Volume: calculated and measured

K8NbPbAs5 (C2/c): calculated: r2SCAN+rVV10 32.49 Å³/atom | lab: 32.93 Å³/atom (293 K, diffraction)
Na3BO3 (P21/c): calculated: DFT (r2SCAN) 11.92 Å³/atom; r2SCAN+rVV10 11.15 Å³/atom; DFT (PBEsol) 11.98 Å³/atom | lab: 12.18 Å³/atom (diffraction)
C7H5KO5S (P-1): calculated: r2SCAN+rVV10 10.91 Å³/atom | lab: 11.54 Å³/atom (293 K, diffraction)
C4H12O6P2 (P-1): calculated: r2SCAN+rVV10 8.91 Å³/atom | lab: 9.49 Å³/atom (297 K, diffraction)